First-principles data

| formula | space group | system | measured | method | remark | result |
|---|---|---|---|---|---|---|
| TiZrHf₂S₂Se₆ | Cm | - | - | PET-OMat-S (machine-learned potential) | doubtful: it includes the strain energy of another functional's geometry | enthalpy of formation -1.33 eV atom⁻¹ |
| rock salt NbC | Fm3̄m | point defect V_Nb⁰, supercell size: 54 atoms, chemical potential limit: C-rich | - | r2SCAN meta-GGA | doubtful | defect formation energy 2.74 eV |
| AlOF | Pmmn | freestanding sheet, 2L | - | PBE+D3(BJ) | - | energy of cleavage 0.30 J/m² |
| Ge₄SSe₂Te | Pm | point defect V_Se⁰ (site 2 of 2), 32-atom host supercell, chemical potentials taken from the elemental phases | - | DFT-LDA | doubtful: it includes the strain energy of another functional's geometry | defect formation energy 2.44 eV |
| Sn₄Pd | Ccce | - | - | WC | - | average DOS within approximately ±0.2 eV of the Fermi level 0.332 states/eV per atom |
| GeSi5 | P3m1 | (11-20) surface, 3.9 Å film, hydrogen-capped | - | optB88-vdW | doubtful: it includes the strain energy of another functional's geometry | surface energy referenced to the bulk and molecular H₂ 0.183 J/m² |
| low cristobalite (SiO₂) | - | - | formation enthalpy -908.3 kJ/mol (298 K) | r2SCAN meta-GGA | doubtful: it includes the strain energy of another functional's geometry | enthalpy of formation -3.05 eV atom⁻¹ |
| TiNb5C3N3 | Cm | - | - | DFT (PBEsol) | doubtful: it includes the strain energy of another functional's geometry | enthalpy of formation -1.16 eV atom⁻¹ |